## Co2 Cu1 W1 [I4/mmm, #139]
MACE-MPA-0 (machine-learned potential) results
single-crystal elastic constant C44: 155.5 GPa
Poisson's ratio (Hill): 0.316
longitudinal wave velocity of the polycrystalline aggregate: 5.518 km s⁻¹
vt (polycrystal): 2.862 km s⁻¹
elastic Debye temperature θD: 416.5 K

## RuIrGa2 [P4/mmm]
PBEsol results
single-crystal elastic constant C44: 105.2 GPa
Poisson's ratio (Hill): 0.311
longitudinal wave velocity of the polycrystalline aggregate: 5.323 km s⁻¹
vt (polycrystal): 2.786 km s⁻¹
elastic Debye temperature θD: 389.4 K

## TaSe4 [P4/mcc]
PBEsol results
single-crystal elastic constant C44: 26.08 GPa
Poisson's ratio (Hill): 0.238
longitudinal wave velocity of the polycrystalline aggregate: 3.739 km s⁻¹
vt (polycrystal): 2.193 km s⁻¹
elastic Debye temperature θD: 258.1 K

## As1 Na3 [P6₃/mmc, #194]
PET-OMAD-S (machine-learned potential) results
single-crystal elastic constant C44: 10.24 GPa
Poisson's ratio (Hill): 0.244
longitudinal wave velocity of the polycrystalline aggregate: 4.136 km s⁻¹
vt (polycrystal): 2.407 km s⁻¹
elastic Debye temperature θD: 272.4 K

## Mo1 O6 Ta1 V2 [R3, #146]
PBEsol results
remark: doubtful: it relaxed to a cell whose proportions differ from the given one's by over 8%
single-crystal elastic constant C44: 155.0 GPa
largest on-site spin moment: 1.540 Bohr magnetons
Poisson's ratio (Hill): 0.371
longitudinal wave velocity of the polycrystalline aggregate: 6.241 km s⁻¹
vt (polycrystal): 2.827 km s⁻¹
elastic Debye temperature θD: 435.1 K

## Al1 O6 Pb2 Ta1 [Fm3̄m, #225]
GAM results
single-crystal elastic constant C44: 108.9 GPa
Poisson's ratio (Hill): 0.291
longitudinal wave velocity of the polycrystalline aggregate: 5.303 km s⁻¹
vt (polycrystal): 2.881 km s⁻¹
elastic Debye temperature θD: 411.4 K

## Mn3Pt2 [P4/mmm]
r2SCAN results
remark: not the ground state; doubtful
single-crystal elastic constant C44: 112.0 GPa
Poisson's ratio (Hill): 0.303
longitudinal wave velocity of the polycrystalline aggregate: 4.393 km s⁻¹
vt (polycrystal): 2.337 km s⁻¹
elastic Debye temperature θD: 314.7 K

## N5 Sc3 Y2 [R3m, #160]
MACE-MPA-0 (machine-learned potential) results
single-crystal elastic constant C44: 29.18 GPa
Poisson's ratio (Hill): 0.378
longitudinal wave velocity of the polycrystalline aggregate: 6.549 km s⁻¹
vt (polycrystal): 2.901 km s⁻¹
elastic Debye temperature θD: 385.4 K

## As1 C2 Hf4 S1 [P6̄m2, #187]
MACE-MPA-0 (machine-learned potential) results
single-crystal elastic constant C44: 113.1 GPa
Poisson's ratio (Hill): 0.254
longitudinal wave velocity of the polycrystalline aggregate: 5.188 km s⁻¹
vt (polycrystal): 2.981 km s⁻¹
elastic Debye temperature θD: 396.4 K

## Mo1 N1 Sc1 Sn1 [P6₃mc, #186]
MACE-MPA-0 (machine-learned potential) results
single-crystal elastic constant C44: 63.06 GPa
Poisson's ratio (Hill): 0.295
longitudinal wave velocity of the polycrystalline aggregate: 5.246 km s⁻¹
vt (polycrystal): 2.828 km s⁻¹
elastic Debye temperature θD: 374.8 K

## Cd1 Mg1 Te3 Zn1 [P6₃mc, #186]
PET-OMAD-S (machine-learned potential) results
single-crystal elastic constant C44: 12.51 GPa
Poisson's ratio (Hill): 0.337
longitudinal wave velocity of the polycrystalline aggregate: 3.420 km s⁻¹
vt (polycrystal): 1.696 km s⁻¹
elastic Debye temperature θD: 178.8 K

## BaPtS [P63/mmc]
PET-OMAD-S (machine-learned potential) results
single-crystal elastic constant C44: 31.50 GPa
Poisson's ratio (Hill): 0.298
longitudinal wave velocity of the polycrystalline aggregate: 3.832 km s⁻¹
vt (polycrystal): 2.054 km s⁻¹
elastic Debye temperature θD: 240.6 K

## Mo1 O12 Tl6 [R3̄, #148]
PET-OMAD-S (machine-learned potential) results
single-crystal elastic constant C44: 40.80 GPa
Poisson's ratio (Hill): 0.372
longitudinal wave velocity of the polycrystalline aggregate: 4.232 km s⁻¹
vt (polycrystal): 1.908 km s⁻¹
elastic Debye temperature θD: 268.6 K

## zircon-type YVO₄
PET-OMAD-S (machine-learned potential) results
single-crystal elastic constant C44: 43.16 GPa
Poisson's ratio (Hill): 0.335
longitudinal wave velocity of the polycrystalline aggregate: 6.813 km s⁻¹
vt (polycrystal): 3.395 km s⁻¹
elastic Debye temperature θD: 480.6 K
lab value: C44 = 48.2 GPa (zircon, 300 K, ultrasonic); YVO4 (I41/amd): Poisson's ratio = 0.33 (single crystal, Nd-doped)

## Ni1 Si2 Ti2 [P4/mbm, #127]
PET-OMat-S (machine-learned potential) results
single-crystal elastic constant C44: 124.0 GPa
Poisson's ratio (Hill): 0.237
longitudinal wave velocity of the polycrystalline aggregate: 7.500 km s⁻¹
vt (polycrystal): 4.401 km s⁻¹
elastic Debye temperature θD: 603.0 K

## NiAs-type IrSb
PET-OMAD-S (machine-learned potential) results
single-crystal elastic constant C44: 73.25 GPa
Poisson's ratio (Hill): 0.331
longitudinal wave velocity of the polycrystalline aggregate: 4.353 km s⁻¹
vt (polycrystal): 2.187 km s⁻¹
elastic Debye temperature θD: 272.1 K

## Ca1 In1 Ir1 Ti1 [F4̄3m, #216]
r2SCAN results
single-crystal elastic constant C44: 33.52 GPa
Poisson's ratio (Hill): 0.376
longitudinal wave velocity of the polycrystalline aggregate: 4.331 km s⁻¹
vt (polycrystal): 1.932 km s⁻¹
elastic Debye temperature θD: 246.3 K

## Ag1 Cu1 Ge1 Hg1 Te4 [I4̄, #82]
PET-OMat-S (machine-learned potential) results
single-crystal elastic constant C44: 22.89 GPa
Poisson's ratio (Hill): 0.331
longitudinal wave velocity of the polycrystalline aggregate: 3.159 km s⁻¹
vt (polycrystal): 1.588 km s⁻¹
elastic Debye temperature θD: 168.2 K

## AgBPbO4 [I-4]
MACE-MPA-0 (machine-learned potential) results
single-crystal elastic constant C44: 16.85 GPa
Poisson's ratio (Hill): 0.407
longitudinal wave velocity of the polycrystalline aggregate: 3.737 km s⁻¹
vt (polycrystal): 1.481 km s⁻¹
elastic Debye temperature θD: 204.5 K

## Ag1 Br6 Ca2 Li1 [R3, #146]
PET-MAD-S 1.6 (machine-learned potential) results
single-crystal elastic constant C44: 12.62 GPa
Poisson's ratio (Hill): 0.324
longitudinal wave velocity of the polycrystalline aggregate: 3.284 km s⁻¹
vt (polycrystal): 1.675 km s⁻¹
elastic Debye temperature θD: 182.2 K

## BaScSiF [P4/nmm]
PET-MAD-S 1.6 (machine-learned potential) results
single-crystal elastic constant C44: 21.51 GPa
Poisson's ratio (Hill): 0.269
longitudinal wave velocity of the polycrystalline aggregate: 4.601 km s⁻¹
vt (polycrystal): 2.586 km s⁻¹
elastic Debye temperature θD: 291.1 K

## TiTa2W3 [P-3m1]
EAM (force field) results
single-crystal elastic constant C44: 84.39 GPa
Poisson's ratio (Hill): 0.305
longitudinal wave velocity of the polycrystalline aggregate: 4.619 km s⁻¹
vt (polycrystal): 2.448 km s⁻¹
elastic Debye temperature θD: 317.9 K

## K1 Rh1 S2 [P3̄m1, #164]
PET-MAD-S 1.6 (machine-learned potential) results
single-crystal elastic constant C44: 31.45 GPa
Poisson's ratio (Hill): 0.274
longitudinal wave velocity of the polycrystalline aggregate: 5.266 km s⁻¹
vt (polycrystal): 2.940 km s⁻¹
elastic Debye temperature θD: 357.6 K

## Cs1 Li1 S1 [P4/nmm, #129]
PET-OMAD-S (machine-learned potential) results
single-crystal elastic constant C44: 16.06 GPa
Poisson's ratio (Hill): 0.207
longitudinal wave velocity of the polycrystalline aggregate: 3.352 km s⁻¹
vt (polycrystal): 2.037 km s⁻¹
elastic Debye temperature θD: 229.3 K

## Li2MgHgN2 [R3m]
PET-OMat-S (machine-learned potential) results
single-crystal elastic constant C44: 70.30 GPa
Poisson's ratio (Hill): 0.257
longitudinal wave velocity of the polycrystalline aggregate: 4.921 km s⁻¹
vt (polycrystal): 2.813 km s⁻¹
elastic Debye temperature θD: 405.6 K

## Ge1 S3 Se3 Sn2 [P3m1, #156]
rVV10 results
single-crystal elastic constant C44: 6.86 GPa
Poisson's ratio (Hill): 0.307

## ordered Mg₀.₈Zn₀.₂Se [I4̄m2, #119]
SevenNet-l3i5 (machine-learned potential) results
single-crystal elastic constant C44: 25.14 GPa
Poisson's ratio (Hill): 0.325
longitudinal wave velocity of the polycrystalline aggregate: 4.459 km s⁻¹
vt (polycrystal): 2.269 km s⁻¹
elastic Debye temperature θD: 254.4 K

## C1 Hf2 Mg1 [P6₃/mmc, #194]
PBEsol results
single-crystal elastic constant C44: 15.73 GPa
Poisson's ratio (Hill): 0.318

## Au2 Ru1 Zr1 [P4/mmm, #123]
PET-OMat-S (machine-learned potential) results
single-crystal elastic constant C44: 97.78 GPa
Poisson's ratio (Hill): 0.323
longitudinal wave velocity of the polycrystalline aggregate: 4.382 km s⁻¹
vt (polycrystal): 2.241 km s⁻¹
elastic Debye temperature θD: 289.8 K

## Cu2 Ga1 Ge3 [P4̄m2, #115]
MACE-MPA-0 (machine-learned potential) results
single-crystal elastic constant C44: 6.36 GPa
Poisson's ratio (Hill): 0.425
longitudinal wave velocity of the polycrystalline aggregate: 3.485 km s⁻¹
vt (polycrystal): 1.258 km s⁻¹
elastic Debye temperature θD: 164.3 K

## Ag1 Al1 Se4 Si1 [I4̄, #82]
PET-OMAD-S (machine-learned potential) results
single-crystal elastic constant C44: 27.61 GPa
Poisson's ratio (Hill): 0.268
longitudinal wave velocity of the polycrystalline aggregate: 3.642 km s⁻¹
vt (polycrystal): 2.049 km s⁻¹
elastic Debye temperature θD: 236.3 K

## Sc3AgAl3Ge2 [P-62m]
PET-OMAD-S (machine-learned potential) results
single-crystal elastic constant C44: 58.12 GPa
Poisson's ratio (Hill): 0.299
longitudinal wave velocity of the polycrystalline aggregate: 5.524 km s⁻¹
vt (polycrystal): 2.960 km s⁻¹
elastic Debye temperature θD: 377.8 K